Calculated properties

Calculations on ordered Mg0.5Cd0.5Se (space group P4/mmm) with SevenNet-0 (machine-learned potential) yield a volume of 22.6 Å³ per atom. Calculations on corundum-type titanium(III) oxide (space group R-3c) ([1-100] axis strained uniaxially by +1.5%) with DFT-PBEsol yield a density of states within about 0.2 eV of the Fermi level of 0.548 states/eV per atom, an energy relative to the unstrained cell of 1.445 meV/atom and a uniaxial stress, positive in tension of 3.471 GPa. Calculations on Sr4Al5Zn (space group Amm2) with DFT-PBEsol (remark: doubtful: it relaxed to a cell whose proportions differ from the given one's by over 8%) yield a lowest optical phonon at the zone centre (negative if imaginary) of 55.01 cm⁻¹. Calculations on CaCdCu4O6 (space group P2_1/m) with DFT-r2SCAN yield a Poisson's ratio (Hill average) of 0.316, a longitudinal speed of sound in a polycrystal of 4.692 km/s, a transverse speed of sound in a polycrystal of 2.432 km/s and an elastic Debye temperature of 354.0 K. With DFT-r2SCAN, we obtain for K2N2Cl (space group C2/m) (+1.5% uniaxial strain along [100]) a volume of 23.5 Å³ per atom. With DFT-r2SCAN, we obtain for Mn5Au (space group P-62m) (remark: doubtful) a calculated band gap of 0.00 eV. Experimentally, unstrained Bi2Se3 (R-3m) has a volume of 28.38 Å³/atom (diffraction). With rev-vdW-DF2, we obtain for rhombohedral bismuth selenide ([1-100] axis strained uniaxially by -1.5%) a volume of 28.8 Å³ per atom. With GAM, we obtain for Hg4ZnSe4Te (space group Imm2) (-2% (001) biaxial strain) a calculated band gap of 0.00 eV. With DFT-HSE06, we obtain for InSbS2 (space group C2/m) a calculated band gap of 0.92 eV. With PET-OMAD-S (machine-learned potential), we obtain for Pd5GeP (space group P4/mmm) (at the lattice parameters of Pd5SnP) an elastic constant C44 of 41.56 GPa, a Poisson's ratio (Hill average) of 0.360, a longitudinal speed of sound in a polycrystal of 4.470 km/s, a transverse speed of sound in a polycrystal of 2.093 km/s and an elastic Debye temperature of 282.8 K. With MS2, we obtain for Rn (space group Fm-3m) a hole mass (harmonic mean over directions) of 1.646 m_e. Calculations on ScPt2Sn (space group Cmcm) with DFT-PBEsol (remark: doubtful) yield a density of states within about 0.2 eV of the Fermi level of 0.407 states/eV per atom. Calculations on Ni5PbSi (space group P4/mmm) (at the lattice parameters of Ni5GeSi) with DFT-r2SCAN yield a density of states within about 0.2 eV of the Fermi level of 0.196 states/eV per atom. Calculations on Hf3Sn2O10 (space group R-3m) with PET-OMat-S (machine-learned potential) yield an elastic constant C44 of 156.8 GPa, a Poisson's ratio (Hill average) of 0.322, a longitudinal speed of sound in a polycrystal of 6.034 km/s, a transverse speed of sound in a polycrystal of 3.089 km/s and an elastic Debye temperature of 461.9 K. Calculations on KNaNb2Se6 (space group Cmm2) with DFT-PBEsol yield a volume of 25.4 Å³ per atom. With DFT-PBEsol, we obtain for Ti2RuNiBi2 (space group I-42d) a hole mass (harmonic mean over directions) of 0.714 m_e.